Computed values

## NaPbIrH6 [P3m1]
DD-RSH-CAM results
theoretical band gap: 3.43 eV

## YInO3 [Pnma], +0.75% shear strain between [001] and [010]
HISS results
theoretical band gap: 5.19 eV
measured: unstrained YInO3 (P63cm): band gap 3.8 eV (powder, diffuse reflectance edge)

## Ru2O2IBr3 [P1, triclinic], in the Nb2O2IBr3 lattice
r²SCAN+rVV10 results
theoretical band gap: 0.00 eV

## Ba4Sn2SeS7 [P1, triclinic]
HISS results
theoretical band gap: 3.76 eV